MACE-MPA-0 (machine-learned potential) run on pyrite-type PdAs₂ finished: V/N = 18.8 A^3/atom; vs observed: volume = 17.87 Å³/atom (diffraction)
SevenNet-l3i5 (machine-learned potential) run on VAu₄ [I4/m], under biaxial strain of -2.4% in the (110) plane finished: V/N = 17.2 A^3/atom
DFT (r2SCAN) run on Pb₂STe [Pmm2] finished: V/N = 31.9 A^3/atom
PET-MAD-S 1.6 (machine-learned potential) run on MgCd3S4 [Amm2] finished: V/N = 24.7 A^3/atom
SevenNet-l3i5 (machine-learned potential) run on Sr4AuInN2 [Amm2], +3.6% uniaxial strain along [100] finished: V/N = 25.8 A^3/atom
DFT (PBE) run on Hf₃Si₃N₈ [Imm2] finished: V/N = 11.7 A^3/atom
DFT (PBEsol) run on VNiSi [F4̄3m] finished: V/N = 13.3 A^3/atom
DFT (PBE) run on KNaNiF₄ [Fmm2], P = 7.5 GPa finished: V/N = 13.0 A^3/atom
DFT (PBEsol) run on CdZnIn4O8 [F-43m] finished: V/N = 13.4 A^3/atom
DFT (PBEsol) run on fcc Co, starting from orthorhombic Fmmm finished: V/N = 10.4 A^3/atom; vs observed: volume = 11.13 Å³/atom (291 K, diffraction)
MACE-MPA-0 (machine-learned potential) run on FeCoPd [P3m1], under uniaxial strain of +1% in the [0001] direction finished: V/N = 13.1 A^3/atom
PBE+U run on Gd3Rh9Sn3Si2 [P-62m] finished: V/N = 17.5 A^3/atom
DFT (PBEsol) run on InGaSe₂ [I222], under biaxial strain of +1.5% in the (001) plane finished: V/N = 24.9 A^3/atom
PET-OMat-S (machine-learned potential) run on ScMn₆Sn₃Si₃ [P6̄m2], under biaxial strain of -1.2% in the (0001) plane finished: V/N = 15.0 A^3/atom
DFT (PBEsol) run on Au₄Ge₃Si₃ [P6̄m2] finished: V/N = 19.1 A^3/atom
DFT (r2SCAN) run on B₄N₃P [Amm2] finished: V/N = 7.3 A^3/atom